Calculated properties

Crystal; Space group; Theory; Remark; Formation energy [eV/atom]; experiment
Cu₂Pt₃; P3̄m1, trigonal; DFT (PBE); -; 0.1; -
B₃COs₂; Pmn2₁, orthorhombic; PW91; doubtful: it includes the strain energy of another functional's geometry; 0.2; -
I₄MgSr; R3̄m, rhombohedral; rev-vdW-DF2; -; -1.5; -
Ga₃InP₄; R3m, rhombohedral; DFT (PBE); -; -0.3; -
Al₂B₃Sb₅; C2, monoclinic; DFT (r2SCAN); -; 0.2; -
GaSe (gallium monoselenide); P6̄m2, hexagonal; DFT-LDA; -; -0.6; formation enthalpy = -159 kJ/mol (298 K)
AlW₃; Pm3̄n, cubic; DFT (PBE); doubtful: it includes the strain energy of another functional's geometry; -0.1; -
Ba₂O₆TaTi; P4/mmm, tetragonal; RPBE; doubtful: it includes the strain energy of another functional's geometry; -2.8; -